Calculated properties

Na₃AsS₄ (space group P4̄2₁c) | DFT (PBE) | mean atomic volume: 22.7 Å^3/atom
ordered In₀.₈Al₀.₂N (space group C2/m), -2% biaxial strain parallel to (001) | GFN1-xTB (tight binding) | mean atomic volume: 13.2 Å^3/atom
YTiSO₆ (space group P312) | DFT (PBE) | mean atomic volume: 11.4 Å^3/atom
ordered Ta₀.₅Nb₀.₅As₀.₂₅P₀.₇₅ (space group Pmm2), -2.4% uniaxial strain parallel to [100] | PET-OMat-S (machine-learned potential) | mean atomic volume: 16.3 Å^3/atom
ordered Sn₀.₅Ge₀.₅Sb₂Se₄ (space group Cm) | PET-MAD-S 1.6 (machine-learned potential) | mean atomic volume: 29.1 Å^3/atom
ordered Hg₀.₅Zn₀.₅Se (space group P3m1), +0.8% biaxial strain parallel to (0001) | Stillinger-Weber (force field) | mean atomic volume: 25.5 Å^3/atom
α-MoSi₂ | DFT (PBE) | mean atomic volume: 13.6 Å^3/atom; vs observed: volume 13.42 Å³/atom (diffraction)
ScSn2TaO6 (space group Pmm2) | DFT (PBE) | mean atomic volume: 14.4 Å^3/atom
Cr₄OSe₃Cl₄ (space group Pmm2) | rev-vdW-DF2 | mean atomic volume: 20.0 Å^3/atom
SnSb₂Te₄ (space group R3̄m), +1.6% biaxial strain parallel to (0001) | rev-vdW-DF2 | mean atomic volume: 33.1 Å^3/atom; vs observed: unstrained SnSb2Te4 (R-3m): volume 31.94 Å³/atom (diffraction)
Ga₂AlP₃ (space group I4̄m2), at p = 4 GPa | DFT (PBE) | mean atomic volume: 19.9 Å^3/atom
LiH4CoO4 (space group P-1) | rVV10 | mean atomic volume: 7.2 Å^3/atom
ordered Al₀.₅Ga₀.₅PO₄ (space group C2) | r2SCAN meta-GGA | mean atomic volume: 14.3 Å^3/atom
ordered Cd₀.₅Zn₀.₅S (space group R3m) | PET-OMAD-S+D3(BJ) (machine-learned potential) | mean atomic volume: 21.3 Å^3/atom
WO3 (space group Pm-3m), +1.5% biaxial strain in the (001) plane | DFT (PBEsol) | mean atomic volume: 14.1 Å^3/atom; vs observed: unstrained WO3 (P21/c): volume 13.24 Å³/atom (diffraction)
CuPt-ordered InP₀.₅As₀.₅ | DFT (PBEsol) | mean atomic volume: 26.8 Å^3/atom